Calculated properties

Compound; Symmetry; System; Method; Remark; Result; experiment
InZn2; No. 166; -; HSE; -; "average DOS within approximately ±0.2 eV of the Fermi level 0.329 states/eV per atom; Fermi velocity averaged over the Fermi surface 12.49 10⁵ m/s"; -
Cu2SnO2; No. 15; cell parameters taken from Cu2PbO2; GGA-PBEsol; without LO-TO splitting; highest optical phonon frequency at Γ 556 1/cm; -
Cu2CoCrO4; No. 12; +2.4% equibiaxial strain in (001), other strain components zero; HISS; -; calculated band gap Eg 3.20 eV; -
Lu3N2; No. 164; cell parameters taken from Sc3N2; r²SCAN; -; "mean NN distance 2.235 angstrom; first-shell ⟨d⟩ at the Lu site 2.259 angstrom"; -
YLaAl2Si2; No. 164; -; r²SCAN; -; "phonon contribution to the basal-plane electrical resistivity at 300 K 21.71 μΩ cm; ρc (phonon-limited, 300 K) 37.07 μΩ cm; electron-phonon interaction constant lambda 0.177; electron mean free path (EMFP) at 300 K 14.09 nm"; -
Cr3Si; Pm-3n; -3.6% biaxial strain in the (001) plane; revTPSS; -; atomic volume 10.5 Å^3/atom; unstrained Cr3Si (Pm-3n): volume 11.81 Å³/atom (diffraction)
Sc2HfO5; No. 63; -; HSEsol+SOC; -; calculated direct band gap 6.577 eV; -
K2LiInCl6; No. 164; -; r²SCAN; -; formation enthalpy -1.88 eV per atom; -
L12 TiPd3; Pm-3m; +2% biaxial strain in the (001) plane, other dimensions held; SevenNet-l3i5 (machine-learned potential); -; "strain energy per atom 13.12 meV/atom; mean biaxial stress (tension positive) 6.594 GPa"; -
PdCu2; No. 164; -; SevenNet-0 (machine-learned potential); without LO-TO splitting; highest optical phonon frequency at Γ 203 1/cm; -
rhombohedral europium oxyfluoride; -; -; PBEsol+SOC; -; "average DOS within approximately ±0.2 eV of the Fermi level 1.650 states/eV per atom; highest spin magnetic moment among all atomic sites 5.970 μ_B; maximum absolute site-resolved orbital moment m_orb 0.953 μ_B"; -
CdZn2S3; Cc; -; GW (G0W0 from PBEsol); -; calculated band gap Eg 2.57 eV; -
Ir6Zn3Al2Ga; Immm; +3.6% shear strain between [001] and [010]; optB88-vdW; -; average DOS within approximately ±0.4 eV of the Fermi level 0.293 states/eV per atom; -
VFeF6; No. 148; +2% equibiaxial strain in (0001), other strain components zero; MS-PBEl; -; "average DOS within approximately ±0.2 eV of the Fermi level 0.610 states/eV per atom; spin polarisation near the Fermi level -100 %; highest spin magnetic moment among all atomic sites 4.075 μ_B"; -
LaYCu2S4; No. 164; -; WC; -; calculated direct band gap 2.116 eV; -
RbNa2H3; No. 71; -; r²SCAN+D3(BJ); -; "average ε∞ 2.781; directionally averaged long-wavelength refractive index 1.668"; -